Calculated properties

compound	symmetry	case	method	remark	result	experimental value
L12 LaSn3	-	neutral vacancy on the lanthanum sublattice, 32-atom simulation cell	PBEsol	-	density of states within about 0.4 eV of the Fermi level 0.512 states/eV per atom	-
CdCoF4(010) surface	Cmmm	3.5 Å slab	RPBE	-	work function 4.73 eV	-
CaCdZn2O4	Amm2	-	PBE	doubtful: it includes the strain energy of another functional's geometry	formation energy -1.61 eV/atom	-
Cd8Zn4SeS7Te4	P1	-	PBE+D3	doubtful: it includes the strain energy of another functional's geometry	formation energy -0.62 eV/atom	-
Zr2CN	R-3m	neutral interstitial oxygen, pure-element reservoirs, 28-atom supercell	MACE-MPA-0 (machine-learned potential)	-	formation energy 0.09 eV	-
ordered InSe0.5S0.5	P3m1	nanosheet, N = 3 layers	PBE+D3(BJ)	-	cleavage energy 0.29 J/m2	-
AlCl3	C2/m	nanosheet, N = 3 layers	HSE06	-	calculated band gap 6.69 eV	-
Heusler ZrCu2Al(110) surface	Fm-3m	6.6 Å slab	LDA	doubtful: it includes the strain energy of another functional's geometry	surface energy 2.25 J/m2	-
NbW6	Fmmm	-	LDA (VWN)	-	density of states within about 0.4 eV of the Fermi level 0.448 states/eV per atom	-
3R-CuInO2(10-10) surface	-	4.8 Å slab	PBEsol	doubtful: it includes the strain energy of another functional's geometry	surface energy 1.43 J/m2	-
TaVC2(110) surface	P4/mmm	10.8 Å slab	r2SCAN	-	density of states within about 0.2 eV of the Fermi level 0.506 states/eV per atom	-
zinc-blende GaAs	F-43m	-	PBEsol	-	calculated band gap 0.43 eV	band gap = 1.42 eV (298 K, direct)
LaNiSi2	Cmcm	(001) surface, 8.2 Å film	r2SCAN	-	work function 3.79 eV	-
ordered Hf0.75Zr0.25O2	I-42m	neutral vacancy on the hafnium sublattice (site 2 of 2), pure-element reservoirs, 24-atom supercell	PBE	-	formation energy 16.74 eV	-
CaAg	Cmcm	neutral interstitial calcium, Ca-rich case, periodic cell with 24 atoms	SevenNet-0 (machine-learned potential)	-	formation energy 1.68 eV	-
TaMoS2Se2	P3m1	substitutional chlorine on the selenium site (next to 3 Mo), 1 in every 8 substituted	PBE+D3(BJ)	-	substitution energy 0.35 eV	-
ordered Cu2Sb0.25As0.75	Amm2	substitutional tin on the arsenic site (site 1 of 2), 1 in every 6 substituted	PBE	-	lattice constant a 3.884 Å; lattice constant b 7.803 Å; lattice constant c 12.10 Å; mean distance from the doped site to its 9 nearest neighbours 2.750 Å; change in volume per atom 1.686 %	-
ZrTaNb2N4	P3m1	-	PET-MAD-S 1.6 (machine-learned potential)	-	formation energy -1.48 eV/atom	-
BiSbS3	Cm	nanosheet, N = 2 layers	HSE06	-	calculated band gap 1.49 eV	-
Ba3HfPb2O9	P4/mmm	-	PBEsol	doubtful: the average over energy may be far from the value at the Fermi level itself, and can even change the other way	density of states within about 0.4 eV of the Fermi level 0.277 states/eV per atom	-
SrH2	Fm-3m	-	LDA	-	calculated band gap 0.43 eV	-
Mo6PtAl	Pm-3	neutral Pt vacancy, 32-atom cell, from the pure elements	PBEsol	-	formation energy 4.42 eV	-
Sr2ZrPbO6	P4/mbm	-	PBE	-	mean electron effective mass 0.33 m_e	-
ScGaO3	R32	-	PBEsol	-	formation energy -2.72 eV/atom	-
TlSe-type TlInTe2(101) surface	I4/mcm	10.7 Å slab	PW91	-	electron affinity 3.97 eV	-
Li3LaCSe(11-20) surface	P3m1	10.1 Å slab	AM05	-	electron affinity 1.34 eV	-
InGaSb2	P3m1	-	PBE	-	formation energy -0.11 eV/atom	-
ordered Hf0.75Ti0.25S2	P-3m1	nanosheet, thickness 1 layer	r2SCAN	-	ionization energy 6.51 eV	-
rock-salt LuS	Fm-3m	-	PBEsol	-	formation energy -2.01 eV/atom	formation enthalpy = -2.159 eV/atom (powder, 298 K, Knudsen effusion mass spectrometry with Gibbs-Duhem integration)
WMoS2Te2	P-6m2	Bi substituting for Te, 1 in 8	PBE	doubtful: it includes the strain energy of another functional's geometry	substitution energy 1.08 eV	-
SrTiO3	R3m	-	PBE	-	lattice constant a 5.576 Å; lattice constant c 6.857 Å; density 4.951 g/cm³; mean distance to the nearest neighbour 2.050 Å; mean distance from Sr to its 12 nearest neighbours 2.794 Å	SrTiO3 (Pm-3m): density = 5.13 g/cm³ (synthetic)
Fe2CoNi	P4/mmm	-	PBEsol	-	density of states within about 0.2 eV of the Fermi level 1.409 states/eV per atom; mean Fermi velocity 2.397 10⁵ m/s; spin polarisation near the Fermi level 36.73 %; largest spin moment on one atom 2.001 μB	-